Simulation summary

With DFT-PBEsol, we obtain for YHfFe₄ (F4̄3m, cubic) (FM) a magnetic moment per atom of 1.00 μB/atom. Calculations on VAsH (P3m1, trigonal) with PW91 yield a density of states within about 0.2 eV of the Fermi energy of 0.569 states/eV per atom. Calculations on ordered Ti₀.₅Zr₀.₅O₂ (Cmmm, orthorhombic) (constrained to the TiGeO₄ lattice) with DFT-PBE yield a ⟨d_NN⟩ of 1.909 Å and an average distance from the Zr site to its 6 nearest neighbors of 2.007 Å. With r2SCAN+rVV10, we obtain for a 2D slab of PbTiCl₃I₃ an ionisation energy of 6.65 eV. Calculations on ordered InTe₀.₂₅Se₀.₂₅S₀.₅ (P3m1, trigonal) ((0001) biaxial strain, ε = +2%) with MACE-MPA-0+D3(BJ) (machine-learned potential) yield a strain energy of 5.463 meV per atom and an avg. in-plane stress (+ = tension) of 1.407 GPa. Calculations on ordered FeGe₀.₂₅Si₀.₇₅ (R3, rhombohedral) ((0001) biaxial strain, ε = -2%) with DFT-PBE yield a mean atomic volume of 11.1 Å³/atom. Calculations on ordered Hf₀.₅Ti₀.₅VO₄ (Imm2, orthorhombic) ((001) biaxial strain, ε = +1.6%) with hybrid DFT (HSE06) yield a maximum site-projected spin moment of 0.789 Bohr magnetons. With DFT (r2SCAN), we obtain for PtCo₂Si₃ (P4/mmm, tetragonal) a density of states within about 0.2 eV of the Fermi energy of 0.335 states/eV per atom, a near-E_F spin polarization of -31.93 % and a maximum site-projected spin moment of 0.788 Bohr magnetons. With PET-OMAD-S (machine-learned potential), we obtain for ordered Mg₀.₅Zn₀.₅O (R3m, rhombohedral) ((0001) biaxial strain, ε = +2.4%) a mean atomic volume of 12.2 Å³/atom. Calculations on a 2D slab of MnBi₂S₄ (under an in-plane biaxial strain of +0.5%) with DFT-PBEsol yield an ionisation energy of 5.54 eV. With DFT-PBE, we obtain for Ag₄AlVO₆ (F222, orthorhombic) a formation enthalpy of -1.17 eV atom⁻¹. With DFT-PBEsol, we obtain for B2 TiPt (at a pressure of 9 GPa) a unit-cell edge length a of 3.097 Å, a density of 13.58 g/cm^3, a ⟨d_NN⟩ of 2.682 Å, a minimum first-shell distance around Pt of 2.682 Å, a maximum first-shell bond length around platinum of 2.682 Å and a relative volume change of -3.942 %. In the lab, TiPt (Pm-3m) at ambient pressure shows a = 3.192 Å (diffraction). Calculations on titanium monosilicide (Cmmm, orthorhombic) ((100) biaxial strain, ε = -2.4%) with DFT-PBE (remark: doubtful) yield a strain energy of 9.865 meV per atom. With DFT (r2SCAN), we obtain for TaNbCN (Cm, monoclinic) a density of states within about 0.2 eV of the Fermi energy of 0.513 states/eV per atom and an average v_F of 3.445 10⁵ m/s. Calculations on magnesium sulphide (R3m, rhombohedral) with hybrid DFT (HSE06) yield a calculated band gap E_g of 4.56 eV. Calculations on ordered Cd₀.₇₅Zn₀.₂₅S (P3m1, trigonal) ((0001) biaxial strain, ε = -2.4%) with PET-OMAD-S (machine-learned potential) yield a mean atomic volume of 22.7 Å³/atom.